Q: What does DFT (PBE) give for Sr2TiRuO6 (P4/mbm, #127) (biaxial ε∥ = +2%, (001) plane)?
A: The ε⊥ (normal to the (001) plane) is -1.281 %.

Task: estimate the optB88-vdW result for trigonal Te (P3121, #152).
Answer: V/N 34.3 Å³/atom
As measured, it has a volume of 33.94 Å³/atom (diffraction).

Q: What does revPBE give for Pb2FeNbO6 (P4/mmm, #123) (remark: not the ground state)?
A: The net spin moment is 0.42 μB per atom.

Q: What does rev-vdW-DF2 give for Nb3ReS4Se4 (P3m1, #156)?
A: The density of electronic states g(E) within roughly 0.4 eV on either side of the Fermi level is 0.686 states/eV per atom.